Calculated properties

Task: estimate the r²SCAN+rVV10 result for Hf2CBi2 [R-3m].
Answer: shear modulus of elasticity 25.5 GPa, tensile modulus 67.3 GPa, Poisson's ratio 0.32, mass per unit volume 11.9 g/cm3, B 50.5 GPa and universal elastic anisotropy (AU) 13

Task: estimate the r2SCAN meta-GGA result for La5Co2Ag [I4/mcm].
Answer: shear modulus of elasticity 5.5 GPa, tensile modulus 15.8 GPa, Poisson's ratio 0.43, mass per unit volume 6.95 g/cm3, B 37.1 GPa and universal elastic anisotropy (AU) 7.4

Q: What does r²SCAN+U give for FeSiO3 [C2/c]?
A: The shear modulus of elasticity is 39.8 GPa, the tensile modulus is 103 GPa, the Poisson's ratio is 0.29, the mass per unit volume is 3.93 g/cm3, the B is 53.9 GPa and the universal elastic anisotropy (AU) is 4.8.
Experiment gives it a bulk modulus of 113 GPa (clinoferrosilite, C2/c, single crystal, isothermal, third-order Birch-Murnaghan fit, high-pressure phase extrapolated to zero pressure, high-pressure single-crystal XRD). Experiment gives FeSiO3 (Pbca) a Poisson's ratio of 0.28 (295 K, Voigt-Reuss-Hill average of measured elastic constants). Experiment gives FeSiO3 (ferrosilite, orthorhombic pyroxene) a shear modulus of 52 GPa (298 K, isotropic average). Experiment gives FeSiO3 (orthopyroxene, Pbca) a density of 4 g/cm³ (298 K).

Task: estimate the r2SCAN meta-GGA result for MgRuCuZn [Pmmm].
Answer: shear modulus of elasticity 70.4 GPa, tensile modulus 180 GPa, Poisson's ratio 0.28, mass per unit volume 7.71 g/cm3, B 137 GPa and universal elastic anisotropy (AU) 0.84

Q: What does r²SCAN+U give for Co2VO3(PO4) [Cm]?
A: The shear modulus of elasticity is 45.4 GPa, the tensile modulus is 122 GPa, the Poisson's ratio is 0.34, the mass per unit volume is 4.14 g/cm3, the B is 125 GPa and the universal elastic anisotropy (AU) is 0.49.

Q: What does r²SCAN+U+rVV10 give for monoclinic chromic iodide?
A: The shear modulus of elasticity is 11.1 GPa, the tensile modulus is 27.4 GPa, the Poisson's ratio is 0.24, the mass per unit volume is 5.20 g/cm3, the B is 16.4 GPa and the universal elastic anisotropy (AU) is 1.8.
When CrI3 (hexagonal) is measured, the density is 5.32 g/cm³.

Task: estimate the r2SCAN meta-GGA result for MoCrGaC [P-6m2].
Answer: shear modulus of elasticity 105 GPa, tensile modulus 263 GPa, Poisson's ratio 0.26, mass per unit volume 7.62 g/cm3, B 180 GPa and universal elastic anisotropy (AU) 0.03

Q: What does r2SCAN meta-GGA give for Ca4Cu2Al3 [C2/m]?
A: The shear modulus of elasticity is 21.7 GPa, the tensile modulus is 54.1 GPa, the Poisson's ratio is 0.25, the mass per unit volume is 2.83 g/cm3, the B is 32.8 GPa and the universal elastic anisotropy (AU) is 1.3.

Q: What does r²SCAN+rVV10 give for Ba8Rh3Pt [R-3m]?
A: The shear modulus of elasticity is 6.6 GPa, the tensile modulus is 17.0 GPa, the Poisson's ratio is 0.28, the mass per unit volume is 5.35 g/cm3, the B is 10.1 GPa and the universal elastic anisotropy (AU) is 2.3.

Task: estimate the r2SCAN meta-GGA result for Ca2Pd4InGe3 [P-4m2].
Answer: shear modulus of elasticity 25.7 GPa, tensile modulus 70.9 GPa, Poisson's ratio 0.38, mass per unit volume 7.15 g/cm3, B 93.2 GPa and universal elastic anisotropy (AU) 0.50

Q: What does r2SCAN meta-GGA give for Sc4N3 [R-3m]?
A: The shear modulus of elasticity is 88.3 GPa, the tensile modulus is 220 GPa, the Poisson's ratio is 0.24, the mass per unit volume is 3.94 g/cm3, the B is 142 GPa and the universal elastic anisotropy (AU) is 1.1.

Task: estimate the r2SCAN meta-GGA result for SrCaSi [Pnma].
Answer: shear modulus of elasticity 25.0 GPa, tensile modulus 61.2 GPa, Poisson's ratio 0.23, mass per unit volume 2.85 g/cm3, B 37.0 GPa and universal elastic anisotropy (AU) 0.19

Q: What does r2SCAN meta-GGA give for Sr2Ca(BO3)2 [C2/m]?
A: The shear modulus of elasticity is 44.5 GPa, the tensile modulus is 116 GPa, the Poisson's ratio is 0.30, the mass per unit volume is 4.01 g/cm3, the B is 96.1 GPa and the universal elastic anisotropy (AU) is 1.9.

Task: estimate the r2SCAN meta-GGA result for CrPd2Pt8 [C2/m].
Answer: shear modulus of elasticity 73.5 GPa, tensile modulus 200 GPa, Poisson's ratio 0.36, mass per unit volume 18.3 g/cm3, B 240 GPa and universal elastic anisotropy (AU) 0.33

Q: What does r2SCAN meta-GGA give for iridium ditelluride (IrTe2) [C2/m]?
A: The shear modulus of elasticity is 53.1 GPa, the tensile modulus is 134 GPa, the Poisson's ratio is 0.27, the mass per unit volume is 10.2 g/cm3, the B is 89.8 GPa and the universal elastic anisotropy (AU) is 0.64.
In experiments on IrTe2 (P-3m1), the density is 10.3 g/cm³ (X-ray density) and the bulk modulus is 132 GPa.

Q: What does r2SCAN meta-GGA give for Fe4Co3 [R-3m]?
A: The shear modulus of elasticity is 112 GPa, the tensile modulus is 282 GPa, the Poisson's ratio is 0.26, the mass per unit volume is 8.32 g/cm3, the B is 198 GPa and the universal elastic anisotropy (AU) is 0.49.

Q: What does r²SCAN+rVV10 give for K2NaAlP2 [Ibam]?
A: The shear modulus of elasticity is 18.8 GPa, the tensile modulus is 46.5 GPa, the Poisson's ratio is 0.24, the mass per unit volume is 2.13 g/cm3, the B is 29.5 GPa and the universal elastic anisotropy (AU) is 0.59.
Experimentally, K2NaAlP2 (phase not stated) has a density of 2.1 g/cm³ (orthorhombic, X-ray density).

Q: What does r²SCAN+rVV10 give for C2H7CeO8S [P-1]?
A: The shear modulus of elasticity is 20.9 GPa, the tensile modulus is 54.7 GPa, the Poisson's ratio is 0.31, the mass per unit volume is 3.03 g/cm3, the B is 46.0 GPa and the universal elastic anisotropy (AU) is 1.2.

Q: What does r2SCAN meta-GGA give for CoNi2InC [P4/mmm]?
A: The shear modulus of elasticity is 84.5 GPa, the tensile modulus is 222 GPa, the Poisson's ratio is 0.32, the mass per unit volume is 8.91 g/cm3, the B is 201 GPa and the universal elastic anisotropy (AU) is 0.25.

Task: estimate the r2SCAN meta-GGA result for Ca3Ga2Ge4 [C2/m].
Answer: shear modulus of elasticity 32.8 GPa, tensile modulus 82.2 GPa, Poisson's ratio 0.25, mass per unit volume 4.58 g/cm3, B 54.3 GPa and universal elastic anisotropy (AU) 0.61

Task: estimate the r²SCAN+rVV10 result for leiteite (zinc metaarsenite).
Answer: shear modulus of elasticity 22.0 GPa, tensile modulus 55.7 GPa, Poisson's ratio 0.27, mass per unit volume 4.70 g/cm3, B 39.2 GPa and universal elastic anisotropy (AU) 0.70
Experiment gives it a density of 4.62 g/cm³ (leiteite, single crystal).

Q: What does r2SCAN meta-GGA give for CuNbN2 [R-3m]?
A: The shear modulus of elasticity is 62.2 GPa, the tensile modulus is 170 GPa, the Poisson's ratio is 0.37, the mass per unit volume is 6.18 g/cm3, the B is 208 GPa and the universal elastic anisotropy (AU) is 9.7.

Task: estimate the r²SCAN+rVV10 result for 2H-SnS2 [P-3m1].
Answer: shear modulus of elasticity 22.6 GPa, tensile modulus 56.0 GPa, Poisson's ratio 0.24, mass per unit volume 4.39 g/cm3, B 25.2 GPa and universal elastic anisotropy (AU) 5.4
Measurements on it find a density of 4.5 g/cm³ (hexagonal) and a bulk modulus of 27.9 GPa.

Q: What does r2SCAN meta-GGA give for Sc3Ni4Zn2 [C2/m]?
A: The shear modulus of elasticity is 36.2 GPa, the tensile modulus is 97.9 GPa, the Poisson's ratio is 0.35, the mass per unit volume is 6.05 g/cm3, the B is 110 GPa and the universal elastic anisotropy (AU) is 0.94.